DFT results

Q: What does DFT-HSE06 give for Mn2GeBr6 [P-31m]?
A: The largest spin moment on one atom is 4.561 μB.

Q: What does SevenNet-0 (machine-learned potential) give for TlSbF₄ [C2] (remark: doubtful: it relaxed to a cell whose proportions differ from the given one's by over 8%)?
A: The bulk modulus is 12 GPa.

Task: estimate the BEEF-vdW result for BaSrLa2N2O2 [R3m] (R3m order with 30% unlike pairs) (remark: doubtful: it includes the strain energy of another functional's geometry).
Answer: energy relative to the R3m order with 40% unlike pairs 48.95 meV/atom

Task: estimate the DFT-PBEsol result for ordered Ga₂S₀.₅Se₂.₅ [C2/m] (on the lattice of In4SSe5).
Answer: density of states within about 0.2 eV of the Fermi level 0.138 states/eV per atom

Task: estimate the HSE06@PBE result for HfGeO4 [Pc].
Answer: computed band gap 5.51 eV

Task: estimate the optB88-vdW result for Ti₂Cu₃Ga [Cmmm].
Answer: net moment 0.30 μB per atom

Task: estimate the SevenNet-l3i5 (machine-learned potential) result for brownmillerite-type Sr₂In₂O₅ (+0.8% biaxial strain in the (100) plane).
Answer: energy relative to the unstrained cell 0.941 meV/atom and mean in-plane stress, positive in tension 1.160 GPa

Task: estimate the DFT-PBEsol result for CaCu₄Sb₁₂ [Im-3].
Answer: energy of formation -0.06 eV per atom

Task: estimate the DFT-HSE06 result for Cr₄SiN₃ [P6₃/mmc] (remark: not the ground state).
Answer: net moment 1.39 μB per atom

Q: What does PET-OMat-S (machine-learned potential) give for La₂V₂Si₃ [C2/m]?
A: The shear modulus (Hill average) is 20.95 GPa, the Young's modulus (Hill average) is 56.62 GPa, the Poisson's ratio (Hill average) is 0.351, the longitudinal speed of sound in a polycrystal is 4.351 km/s, the transverse speed of sound in a polycrystal is 2.082 km/s and the elastic Debye temperature is 245.9 K.

Q: What does DFT-r2SCAN give for titanium [R-3m] (+0.8% uniaxial strain along [1-100])?
A: The volume is 17.4 Å³ per atom.
When unstrained Ti (P63/mmc) is measured, the volume is 17.66 Å³/atom (diffraction).

Task: estimate the r2SCAN+SOC result for ZrTa2Fe3 [P4/mmm] (no spin) (remark: doubtful: it includes the strain energy of another functional's geometry).
Answer: energy relative to the ferromagnetic start 241.4 meV per Fe atom

Q: What does revTPSS give for HgSnBi₂ [Fm-3m] (at 1.5 GPa) (remark: doubtful)?
A: The density of states within about 0.2 eV of the Fermi level is 0.645 states/eV per atom and the mean Fermi velocity is 8.403 10⁵ m/s.

Q: What does revTPSS give for GePbC₂ [P3m1] (at 4 GPa)?
A: The computed band gap is 0.00 eV.

Q: What does DFT-PBEsol give for Sn₂Cd₃S₃Se₂ [R3m]?
A: The volume is 29.0 Å³ per atom.

Q: What does DFT-r2SCAN give for LiLuS2 [R-3m] (-1.5% biaxial strain in the (0001) plane)?
A: The mean electron mass is 0.43 electron masses.